First-principles data

Calculations on CaBaNI (R3m) with r²SCAN+rVV10 yield a theoretical Kane energy at the minimum direct band gap of 0.28 eV.
With r2SCAN, we obtain for GaLa3 (Cmcm) a theoretical electronic band gap of 0.00 eV. Measurements on GaLa3 (Cu3Au type, Pm-3m) find a band gap of 0 eV (a metal, no gap).
With HSE06, we obtain for LiNaS (Pnma) a theoretical minimum direct energy gap of 4.41 eV.
Calculations on Sr4As2O (I4/mmm) with HSE06 yield a formation energy of -1.72 eV atom⁻¹.
With r2SCAN, we obtain for Cu2YSi2 (I4/mmm) a solar absorption efficiency of a flat surface of 46 %, a plasmonic figure of merit −ε′/ε″ at 800 nm of 0.00, an optical reflectance for 800 nm light of 52 %, a visible light transmittance of a film 10 nm thick of 28 %, a difference in %R between polarizations (λ = 800 nm) of 1 points and a second-largest principal plasma energy ħω_p as a fraction of the largest of 1.
With r2SCAN, we obtain for NaYGeO4 (Pnma) a static dielectric constant κ of 8.4.
Calculations on tetragonal lead titanium oxide with r2SCAN yield a V/N of 13.2 Å³ per atom. Measurements on it find a volume of 12.66 Å³/atom (90 K, diffraction).
Calculations on CuAl2Ge2As5 (C2) with r²SCAN+rVV10 yield a net spin moment of 0.00 Bohr magnetons per atom.
Calculations on CaLuO4B (P21/m) with r2SCAN yield a high-frequency relative permittivity of 3.19, a minimum optical phonon frequency at q = 0 of 42 1/cm and a highest zone-centre vibrational frequency including the LO shift of 1478 1/cm.
Calculations on AlNaGeSe4 (I222) with r²SCAN+rVV10 yield a theoretical minimum direct energy gap of 1.76 eV.
With r2SCAN, we obtain for Cu2Ti4C2N (P-3m1) a formation energy of -0.86 eV atom⁻¹.
With r²SCAN+rVV10, we obtain for thallium(I) selenite (Tl2SeO3) (P-3) a minimum optical phonon frequency at q = 0 of -46 1/cm and a highest zone-centre vibrational frequency including the LO shift of 784 1/cm.
Calculations on Lu2LiS3 (Immm) with r2SCAN yield a net spin moment of 0.00 Bohr magnetons per atom.
Calculations on Bi2SrKO6 (I-42m) with r²SCAN, from the Fermi surface yield an average plasma frequency of 3.60 eV.
With r2SCAN, we obtain for CrAlO3 (R3c) a formation energy of -2.85 eV atom⁻¹.
With HSE06, we obtain for SeS2 (R-3m) a theoretical electronic band gap of 1.05 eV.
Calculations on WGaCs3O6 (P1) (no spin) with r2SCAN yield a V/N of 24.3 Å³ per atom.
Calculations on SnZnNa (P4/nmm) with PBEsol yield an e-ph-limited resistivity at 300 K, minimised over current direction of 21.82 μΩ cm, a ρ_max/ρ_min over crystal directions of 6.94 and a resistivity of a square wire of width 8 nm at 300 K of 33.3 μΩ cm.
Calculations on LiTlBeCl6 (P1) with r²SCAN+rVV10 yield a D_calc of 3.66 g/cm3, a signed distance to the hull of all other phases (positive above) of 59 meV/atom and a cohesive energy of the solid of 3.15 eV atom⁻¹.
Calculations on LiHfON (Pmmn) with r²SCAN+D4 yield a formation energy of -2.42 eV atom⁻¹.
With r2SCAN, we obtain for Nb2Na2Si3O12 (P213) a high-frequency relative permittivity of 3.28, a lowest optical phonon frequency of -31 1/cm and a highest zone-centre vibrational frequency including the LO shift of 1140 1/cm.
Calculations on Sn2NaBr5 (C2/c) with r²SCAN+rVV10 yield a theoretical minimum direct energy gap of 2.78 eV.
With r2SCAN, we obtain for ErCo3Si2 (Imma) a mean linear thermal expansion coefficient at 300 K within the full quasi-harmonic approximation (r2SCAN) of 8.2 10⁻⁶/K and a r²SCAN fraction of the positive part of CTE(300 K) compensated by modes with γi < 0 of 0.0 %.
Calculations on HfSeS (P-3m1) with r²SCAN+D4 yield a formation energy of -1.68 eV atom⁻¹.